crystal & symmetry & system & method & remark & result & experiment \\
\hline
Co3Ru7 & P-6m2 & - & DFT-LDA & - & N(E) within ~0.4 eV of EF 1.078 states/eV per atom; spin polarisation of the electronic states near the Fermi level -2.23 %; max. atomic spin moment ms 0.939 Bohr magnetons & - \\
(010)-oriented Hg2SeTe2Zn surface & Cm & film 8.8 angstroms in thickness & HSE06 hybrid DFT & - & calculated direct band gap 1.679 eV & - \\
(001)-oriented InMgSc3 surface & Cmcm & film 9.3 angstroms in thickness & vdW-DF3-opt1 & - & workfunction 3.70 eV & - \\
(11-20)-oriented Pb4Se4SnTe surface & R-3m & film 6.5 angstroms in thickness & DFT (PBEsol) & - & workfunction 4.08 eV & - \\
rhombohedral Ba2BiO6Ta & - & - & r2SCAN+rVV10 & - & calculated widest band gap in the vicinity of the Fermi level 2.857 eV; calculated gap between the highest occupied and lowest unoccupied levels 2.857 eV & Ba2BiO6Ta (R-3): band gap = 3.2 eV (film, 40 nm, optical absorption) \\
Pb8Sn2S5Se5 & P-1 & Sb substituting for Sn, 1 in 4 & optB86b-vdW & doubtful: it includes the strain energy of another functional's geometry & ΔE_sub 0.96 eV & - \\
SnTe2Y3 & C2/m & bismuth at the yttrium position (site 2 of 2), 1-in-15 replacement & r2SCAN+SOC & - & N(E) within ~0.4 eV of EF 0.335 states/eV per atom & - \\
purple plague (Al2Au) & Fm-3m & (311)-oriented surface, film 5.4 angstroms in thickness & r2SCAN+SOC & doubtful & N(E) within ~0.2 eV of EF 0.441 states/eV per atom & - \\
CaH6IrNa & F-43m & neutral hydrogen self-interstitial, 72-atom simulation cell & DFT (PBEsol) & doubtful & total spin magnetic moment of the cell 0.206 Bohr magnetons; max. atomic spin moment ms 0.009 Bohr magnetons & - \\
MgHgSeTe & Pmm2 & neutral Te-on-Se antisite, 32-atom cell & HSE06 hybrid DFT & - & calculated widest band gap in the vicinity of the Fermi level 1.250 eV; calculated gap between the highest occupied and lowest unoccupied levels 1.250 eV & - \\
CuSc3Si2Zn3 & P31m & neutral scandium vacancy, relative to the pure elements, supercell of 27 atoms & r2SCAN meta-GGA & - & formation energy 3.51 eV & - \\
D88 Si3Zr5 & - & gallium at the silicon position, 1-in-12 replacement & HSE06 hybrid DFT & - & ΔE_sub 0.75 eV & - \\
Mg5Sc4 & I4/mmm & neutral Mg vacancy (next to 6 Mg and 6 Sc), 27-atom cell & HSE06 hybrid DFT & doubtful: the average over energy may be far from the value at the Fermi level itself, and can even change the other way & N(E) within ~0.4 eV of EF 0.700 states/eV per atom & - \\
(110)-oriented O8Pb2Ti3 surface & C2/m & film 16.0 angstroms in thickness & HSE06 hybrid DFT & - & ionization energy 5.99 eV & - \\
AsCa2Rh3 & R-3m & neutral rhodium vacancy, relative to the pure elements, supercell of 24 atoms & DFT (PBEsol) & - & formation energy 1.23 eV & - \\
(001)-oriented P3Ru surface & P-1 & film 18.1 angstroms in thickness & SOGGA & - & workfunction 5.08 eV & - \\
α-Fe2O3 & R-3c & (11-20) surface, 9.4 Å film & AM05 & doubtful: it includes the strain energy of another functional's geometry & surface energy γ 0.70 J/m^2 & Fe2O3 (R-3c): mean surface energy = 1.357 J/m² \\
(110)-oriented Al4NiPtRu2 surface & P4mm & film 4.3 angstroms in thickness & r2SCAN meta-GGA & - & N(E) within ~0.2 eV of EF 0.685 states/eV per atom & - \\
Ca2NiZn7 & P-4m2 & - & DFT (PBEsol) & doubtful & N(E) within ~0.4 eV of EF 0.453 states/eV per atom & - \\
(100)-oriented Mg2O3Zn surface & Cmc21 & film 9.8 angstroms in thickness & rigid-ion Morse (force field) & - & surface energy γ 1.27 J/m^2 & - \\
Y3Pd2 & P4/mbm & (100) surface, 7.7 Å film & MEAM (force field) & - & surface energy γ 2.49 J/m^2 & - \\
(100)-oriented LuPb2 surface & I4/mmm & film 11.5 angstroms in thickness & r2SCAN meta-GGA & - & mean NN distance 3.236 Å; geometric slab thickness excluding atomic radii 9.636 Å; minimum interatomic distance 3.205 Å & - \\
Ti4MoIr3 & I4/mmm & - & DFT-LDA & doubtful: it includes the strain energy of another functional's geometry & formation energy per atom -0.82 eV/atom & - \\
F6MoV & R-3 & - & PBEsol+SOC & - & max. atomic spin moment ms 2.407 Bohr magnetons; maximum absolute site-resolved orbital moment m_orb 0.092 Bohr magnetons & - \\
Ag4AuIn7 & Amm2 & neutral gold-on-indium antisite defect (10-fold site), relative to the pure elements, supercell of 24 atoms & HSE06 hybrid DFT & doubtful: it includes the strain energy of another functional's geometry & formation energy -0.01 eV & - \\
Zn2VO4 & Imma & Cu substituting for Zn (6-fold site), 1 in 8 & DFT (PBEsol) & doubtful: the moment doesn't fit the electron count, so bands are partly filled on this k-mesh & N(E) within ~0.4 eV of EF 0.390 states/eV per atom; spin polarisation of the electronic states near the Fermi level 64.81 %; total spin magnetic moment of the cell 2.852 Bohr magnetons; max. atomic spin moment ms 0.673 Bohr magnetons & - \\
(11-20)-oriented AsBiK6 surface & P-6m2 & film 8.9 angstroms in thickness & r2SCAN meta-GGA & - & ionization energy 2.67 eV & - \\
KRhO2 & R-3m & N substituting for O, 25% N & DFT (PBEsol) & doubtful: the moment doesn't fit the electron count, so bands are partly filled on this k-mesh & total spin magnetic moment of the cell 0.537 Bohr magnetons; max. atomic spin moment ms 0.221 Bohr magnetons & - \\
(100)-oriented ordered LaP0.8Sb0.2 surface & C2/m & film 18.6 angstroms in thickness & DFT (PBEsol) & - & workfunction 2.84 eV & - \\
SSeW & Pm & neutral sulfur vacancy (site 1 of 4), relative to the pure elements, supercell of 24 atoms & PET-OMAD-S+D3(BJ) (machine-learned potential) & - & formation energy 3.89 eV & - \\
Zr3Pt2PdZn3 & P-62m & (10-10) surface, 12.4 Å film & DFT (PBEsol) & - & surface energy γ 2.17 J/m^2 & - \\
GeHfNb2 & - & (001)-oriented slab, ca. 8 Å thick, in the ordered crystal's own setting, outermost Nb sites occupied by Ta & BEEF-vdW & - & N(E) within ~0.2 eV of EF 0.907 states/eV per atom & - \\